Simulation summary

Formula, Symmetry, Case, Theory, Remark, Result, experiment
CdCuSe2, R3m, "selenium-site chlorine (next to 1 Cd and 3 Cu), 25% Cl doping", DFT-PBEsol, doubtful, mean density of states in a window of roughly ±0.4 eV centred on EF 0.380 states/eV per atom, -
LiLaSb2, P4/nmm, "(100) slab, t_film = 4.3 Å", DFT-PBEsol, doubtful, mean density of states in a window of roughly ±0.2 eV centred on EF 0.394 states/eV per atom, -
Al2CTe, R3m, "(11-20) slab, t_film = 5.4 Å", DFT (LDA), doubtful: it includes the strain energy of another functional's geometry, surface energy per unit area 0.90 J m⁻², -
KCoO2, Cmme, "cobalt-site manganese, 1 out of 8", DFT (LDA), -, substitution energy -1.57 eV, -
SnSiS4, P-4m2, -, PBE+D3(BJ), -, calculated widest band gap in the vicinity of the Fermi level 1.277 eV; calculated E_LUMO − E_HOMO 1.277 eV, -
wurtzite AlN, P63mc, "(10-10) surface, 16.2 Å film", HSE06@PBE, -, "calculated direct gap Eg,dir 4.160 eV", "bulk AlN (wurtzite, P63mc): band gap = 6.0 eV (300 K)"
TaMoSe4, -, sheet, DFT-r2SCAN, doubtful, mean density of states in a window of roughly ±0.4 eV centred on EF 0.453 states/eV per atom, -
Pb2SeSO6, Pm, -, optB88-vdW, -, mean atomic volume 15.8 A^3/atom, -
AgCuSn, -, "(001) slab, thickness ≈ 13 Å", r2SCAN+D3(BJ), doubtful, mean density of states in a window of roughly ±0.2 eV centred on EF 0.325 states/eV per atom, -
Ba2LaCu2TaO8, P4/mmm, "oxygen-site fluorine (2-fold site), 1 out of 16", WC, -, mean density of states in a window of roughly ±0.4 eV centred on EF 0.092 states/eV per atom, -
Zr3TiO8, I-42m, -, DFT-r2SCAN, -, ZrO2–TiO2 mixing energy (P42/nmc endmembers as reference) -28.59 meV/atom, -
H4CdZnO4, P2/m, "neutral oxygen monovacancy (1-fold site), pure-element reservoirs, 30-atom supercell", r2SCAN+D3(BJ), -, E_f 3.52 eV, -
PtNiSi2, Pmc21, -, DFT (LDA), -, density of states at the Fermi level 0.242 states/eV per atom, -
Al5PAs4, Imm2, "(100) slab, t_film = 6.0 Å", DFT-r2SCAN, -, electron affinity χ 5.10 eV, -
rock-salt GaAs, Fm-3m, -, SCAN, doubtful, mean density of states in a window of roughly ±0.4 eV centred on EF 0.472 states/eV per atom, -
triclinic CuV2O6, -, "(100) slab, t_film = 10.0 Å", DFT (LDA), -, surface energy per unit area 0.70 J m⁻², -
SiGeO4, P21, "(100) slab, t_film = 4.4 Å", r2SCAN+D3(BJ), doubtful: it includes the strain energy of another functional's geometry, surface energy per unit area 0.59 J m⁻², -
hexagonal close-packed Ge, -, "(0001) slab, t_film = 5.0 Å", DFT (LDA), -, mean density of states in a window of roughly ±0.2 eV centred on EF 0.277 states/eV per atom, -
Ga5AlSb6, C222, -, DFT-r2SCAN, -, lattice constant a 6.143 Å; unit-cell parameter b 18.43 Å; c lattice constant 6.144 Å; volumetric mass density 5.283 g/cc; nearest-neighbor distance averaged over all atoms 2.658 Å; average distance from Sb to its 4 nearest neighbors 2.660 Å, -
WS2, P63/mmc, "sheet, 1 layer", DFT-r2SCAN, -, ionization energy 5.90 eV, "WS2 (R3m): ionisation energy = 5.74 eV (film, 1 layer)"
Sc9B3In2Sn, P-3m1, -, DFT-PBEsol, doubtful, mean density of states in a window of roughly ±0.4 eV centred on EF 0.644 states/eV per atom, -
hexagonal NiSe, P63/mmc, -, MACE-MPA-0 (machine-learned potential), -, heat of formation -0.24 eV/atom, NiSe (phase not stated): formation enthalpy = -14.7 kcal/mol (precipitated)
Zr3TaC4, Pm-3m, "Hf substituting for Zr, 1 in 12", DFT (LDA), doubtful: it includes the strain energy of another functional's geometry, substitution energy -0.22 eV, -
Sn2GeSiO8, Cmm2, "neutral tin monovacancy (site 1 of 2), 24 atoms/cell", DFT-PBE, -, calculated widest band gap in the vicinity of the Fermi level 1.167 eV; calculated E_LUMO − E_HOMO 0.000 eV, -
CoNi2Si6, Immm, "(100) slab, t_film = 3.8 Å", DFT-r2SCAN, doubtful: it includes the strain energy of another functional's geometry, surface energy per unit area 1.60 J m⁻², -
SnGe13Si2, P3m1, "germanium-site indium (site 8 of 13), 1 out of 39", DFT-PBE, doubtful, substitution energy 0.81 eV, -
CoCu, R-3m, "(11-20) surface, 5.0 Å film", DFT-PBE, -, nearest-neighbor distance averaged over all atoms 2.403 Å; distance between the top and bottom atomic planes of the slab 3.734 Å; minimum atomic pair distance r_min 2.350 Å, -
BaSrF4, R-3m, -, DFT-PBE, -, heat of formation -3.89 eV/atom, -
Pd3P2S8, P-3m1, "sheet, 2 layers", PBE+D3(BJ), -, calculated electronic band gap 1.57 eV, "Pd3P2S8 (P-3m1): optical gap = 2.57 eV (nanostructure, 2 layers, UV-Vis absorption onset)"
Cu, -, "(001) slab, thickness ~11 Å, Au replacing the outermost Cu atoms", DFT-PBE, -, electron work function 5.14 eV, -
anatase TiO2, I41/amd, "(110) slab, t_film = 6.7 Å", HSEsol, -, calculated electronic band gap 3.68 eV, "bulk TiO2 (anatase, I41/amd): band gap = 3.2 eV"
AlGa3PAs2Sb, P1, -, DFT-HSE06, -, calculated widest band gap in the vicinity of the Fermi level 1.257 eV; calculated E_LUMO − E_HOMO 1.257 eV, -